{"compound": "Ni2AsI", "space_group": "R3m", "system": "at 1.5 GPa", "method": "r2SCAN+rVV10", "mean atomic volume [Å³/atom]": 19.4}
{"compound": "Mo2N3Ti2", "space_group": "I4/mmm", "method": "GGA-PBEsol", "mean atomic volume [Å³/atom]": 10.5}
{"compound": "Sn5S2Se2Te", "space_group": "R3m", "system": "at 0.5 GPa", "method": "r²SCAN", "mean atomic volume [Å³/atom]": 27.2}
{"compound": "Ca2FNiO3", "space_group": "P4/nmm", "method": "r²SCAN", "mean atomic volume [Å³/atom]": 11.8}
{"compound": "PbSe3SnZn", "space_group": "I4mm", "system": "1 GPa", "method": "r2SCAN+rVV10", "mean atomic volume [Å³/atom]": 25.1}
{"compound": "CoK2Pd2S4", "space_group": "Fmmm", "system": "ferromagnetic configuration", "method": "GGA-PBEsol", "mean atomic volume [Å³/atom]": 22.1}
{"compound": "AlIrO4", "space_group": "I41md", "system": "uniaxially strained by -1% along [110]", "method": "GGA-PBEsol", "mean atomic volume [Å³/atom]": 9.8}
{"compound": "AlO2SY", "space_group": "P4mm", "method": "LDA", "mean atomic volume [Å³/atom]": 14.0}
{"compound": "BaBiO3", "space_group": "Pm-3m", "system": "4.5 GPa", "method": "r²SCAN", "mean atomic volume [Å³/atom]": 16.2, "experiment": "BaBiO3 (C2/m) at ambient pressure: volume 16.51 Å³/atom (diffraction)"}
{"compound": "ClGeH2I", "space_group": "Pna21", "system": "8 GPa", "method": "r2SCAN+D3(BJ)", "mean atomic volume [Å³/atom]": 16.8}
{"compound": "Cr3NiP4", "space_group": "Cm", "method": "GGA-PBEsol", "mean atomic volume [Å³/atom]": 11.8}
{"compound": "Na2AgCuTe2", "space_group": "P-6m2", "method": "mBEEF", "mean atomic volume [Å³/atom]": 25.4}
{"compound": "C18H8N4O2", "space_group": "P21/c", "system": "4 GPa", "method": "r2SCAN+D3(BJ)", "mean atomic volume [Å³/atom]": 8.3, "experiment": "C18H8N4O2 (P21/c) at ambient pressure: volume 10.16 Å³/atom (296 K, diffraction)"}
{"compound": "CI3F3Ge", "space_group": "C2/m", "method": "r2SCAN+D3(BJ)", "mean atomic volume [Å³/atom]": 30.3}
{"compound": "V", "space_group": "Fm-3m", "method": "GGA-PBEsol", "mean atomic volume [Å³/atom]": 13.4, "experiment": "V (Im-3m): volume 13.88 Å³/atom (diffraction)"}
{"compound": "Zr4BN3", "space_group": "Pm-3m", "system": "at 2 GPa", "method": "GGA-PBEsol", "mean atomic volume [Å³/atom]": 12.2}
{"compound": "coloradoite (HgTe)", "system": "under biaxial strain of -2% in the (110) plane", "method": "LDA", "mean atomic volume [Å³/atom]": 33.0, "experiment": "unstrained HgTe (F-43m): volume 33.70 Å³/atom (diffraction)"}
{"compound": "NbSSe7Sn3", "space_group": "P3m1", "method": "rVV10", "mean atomic volume [Å³/atom]": 25.6}
{"compound": "B2 HfRu", "system": "uniaxially strained by +1.5% along [111]", "method": "PET-MAD-S 1.6 (machine-learned potential)", "mean atomic volume [Å³/atom]": 17.1, "experiment": "unstrained HfRu (Pm-3m): volume 16.90 Å³/atom (diffraction)"}
{"compound": "Ni2RhW", "space_group": "I4/mmm", "method": "GGA-PBEsol", "mean atomic volume [Å³/atom]": 12.4}
{"compound": "Fe2Pt", "space_group": "C2/m", "system": "3 GPa", "method": "PET-OMat-S (machine-learned potential)", "mean atomic volume [Å³/atom]": 13.1}
{"compound": "Rb3TaTe4", "space_group": "I-43m", "system": "under biaxial strain of +1.2% in the (001) plane", "method": "MS1", "mean atomic volume [Å³/atom]": 46.2}
{"compound": "CoMo15", "space_group": "Pm-3m", "method": "EAM (force field)", "mean atomic volume [Å³/atom]": 15.5}
{"compound": "wurtzite-stannite Cu2GeS4Zn", "system": "uniaxially strained by +0.8% along [010]", "method": "MACE-MPA-0+D3(BJ) (machine-learned potential)", "mean atomic volume [Å³/atom]": 18.4}